Computed values

PBEsol predicts that Ta$_{3}$NbC$_{4}$ (Pmmm, orthorhombic) has a mean atomic volume of 11 Å3/atom. PBE predicts that rock-salt CaS (Fm-3m) has a mean atomic volume of 23 Å3/atom. Experimentally, it has a volume of 23.03 Å³/atom (diffraction).